Simulation summary

1. cesium tetrafluoroargentate(III) (CsAgF₄) in C2/m: HSE06 computed band gap 4.1 eV
2. RbAuSe in Pmma: HSE06 computed band gap 1.9 eV
3. BaF₆Pb₂ in I4/mmm: PBE0 computed band gap 6.2 eV
4. YTiSi in P4/nmm, no spin: r2SCAN+D4 computed band gap 0.0 eV
5. antimony monoiodide (SbI) in C2/m: HSE06 computed band gap 1.3 eV
6. As₂CrK₂Na in C2/m: r2SCAN computed band gap 0.0 eV
7. Ac₃NS₃ in P6₃/m: HSE06 computed band gap 2.5 eV
8. As₂Na₂Sr in I4/mmm: HSE06 computed band gap 0.0 eV
9. dolomite (calcium magnesium carbonate): HSE06 computed band gap 7.2 eV
10. β-Ga2Se3 in Cc: HSE06 computed band gap 2.1 eV [observed: band gap = 1.98 eV (β, 300 K, electrical)]
11. InPS4 in I-4: r2SCAN computed band gap 2.9 eV [observed: band gap = 3.44 eV]
12. WB2PS3 in P-3m1: r2SCAN+rVV10 computed band gap 0.5 eV